First-principles data

trigonal CdMnTe2 (11-20) (P3m1), 9.0 Å film / HSE06 (remark: not the ground state) / largest spin moment on one atom: 4.505 μB
monoclinic MnSnSbAsO8 (Cm) / r2SCAN / largest spin moment on one atom: 4.456 μB
rhombohedral TiCoO3 (R-3) / PBE (remark: doubtful) / largest spin moment on one atom: 2.545 μB; vs expt.: ordered moment 3.08 μB (ilmenite, for Co, 1.5 K, neutron powder diffraction)
monoclinic Pb5Sn3Se8 (P2/m), neutral Se vacancy defect (site 3 of 5), 32-atom cell / PBEsol / largest spin moment on one atom: 0.005 μB
rhombohedral chromium silicon telluride (R-3), 2D sheet, 1 layer / r2SCAN / largest spin moment on one atom: 3.002 μB
cubic Cs3TeF (Pm-3m), As at the Te position, 1 in 7 / PBE (remark: doubtful) / largest spin moment on one atom: 0.731 μB
ilmenite-type manganese metagermanate (R-3) / vdW-DF-cx+U / largest spin moment on one atom: 4.640 μB; vs expt.: ordered moment 4.6 μB (for Mn, 4.2 K, time-of-flight neutron powder diffraction)
monoclinic ordered Mg0.6Zn0.4O (C2/m), neutral Mg vacancy defect (site 2 of 2), 30-atom cell / rSCAN / largest spin moment on one atom: 0.185 μB
monoclinic chromium thiophosphate (C2/m), 2D sheet, 2 layers / LDA / largest spin moment on one atom: 2.896 μB
GeCrTe3, 2D sheet / LAK / largest spin moment on one atom: 3.242 μB
orthorhombic MnNiF4 (Cmmm) / RPBE / largest spin moment on one atom: 4.462 μB
CdCl2-type CoCl2 (R-3m), sheet, 5 layers / rVV10 / largest spin moment on one atom: 2.507 μB
monoclinic Hf2TiGeO8 (Cm), neutral Hf vacancy defect (site 1 of 2), 36-atom cell / PBE / largest spin moment on one atom: 0.465 μB
rhombohedral NiClI (R3m) / r2SCAN+rVV10 / largest spin moment on one atom: 1.450 μB
GaAl5AsP5 (Pmm2), neutral P-on-Al antisite (next to 4 P), 24-atom cell / r2SCAN / largest spin moment on one atom: 0.009 μB
MnAlO3 (P-1) / PBE / largest spin moment on one atom: 3.039 μB
cubic CsRbMnF6 (F-43m) / LDA / largest spin moment on one atom: 2.838 μB
trigonal Ca2AsCl (P3m1), neutral Cl-on-As antisite, under +1.5% of biaxial strain in the (0001) plane (on the ordered crystal's own axes), 36-atom cell / PBE+D4 / largest spin moment on one atom: 0.000 μB
hexagonal Fe3Sn (0001) (P63/mmc), 6.4 Å film / PBEsol / largest spin moment on one atom: 2.299 μB
monoclinic H4FeMnO4 (P2/m) / rVV10 (remark: not the ground state) / largest spin moment on one atom: 4.181 μB
monoclinic K3TaNb2O9 (Cm), N at the O position (site 6 of 6), 11.1% N / r2SCAN (remark: doubtful) / largest spin moment on one atom: 0.593 μB
hexagonal Cs2TiPCl (11-20) (P-6m2), 6.4 Å film / PBEsol / largest spin moment on one atom: 0.634 μB
tetragonal FePt2Hg (110) (P4/mmm), 4.1 Å film / r2SCAN (remark: doubtful: differences from other cells or methods may come from unequal k-meshes, smearings or other settings) / largest spin moment on one atom: 3.531 μB
Hf3Ti3N4O6 (Amm2), Cl substituting for O (next to 4 Ti), 16.7% Cl / r2SCAN (remark: doubtful) / largest spin moment on one atom: 0.615 μB
MnFeP2Te6, 2D sheet / HSEsol / largest spin moment on one atom: 4.130 μB
LiNbO3-type manganese metastannate / PBE+U (remark: not the ground state) / largest spin moment on one atom: 4.527 μB
tetragonal ordered PbHf0.5Ti0.5O3 (P4mm), In at the Pb position, 1 in 6 / PBE (remark: doubtful) / largest spin moment on one atom: 0.176 μB
orthorhombic TiVO4 (010) (Pmn21), 3.7 Å film / r2SCAN / largest spin moment on one atom: 0.688 μB
cubic MgCuAl4O8 (F-43m), neutral Al vacancy defect, 28-atom cell / PBEsol / largest spin moment on one atom: 0.767 μB
SnGeSi2O8 (Cmmm), Bi substituting for Ge, 1 in 4 / PBEsol / largest spin moment on one atom: 0.204 μB
monoclinic Ru3Co (001) (C2/m), 13.7 Å film / PBEsol (remark: doubtful) / largest spin moment on one atom: 0.903 μB
rhombohedral TiBiRu2O6 (R3) / HSE06 / largest spin moment on one atom: 0.600 μB